r²SCAN+rVV10 run on K3CdB5O10 in P21/c (remark: it relaxed far from the starting structure) finished: lattice constant a = 7.503 Å, lattice constant b = 18.582 Å, lattice constant c = 8.333 Å, cell angle β = 120.90 degrees
r²SCAN+rVV10, Reuss's bound, as under hydrostatic pressure run on hexagonal lanthanum(III) oxide finished: bulk modulus = 119 GPa [measured: bulk modulus = 113 GPa (powder, high-pressure equation of state)]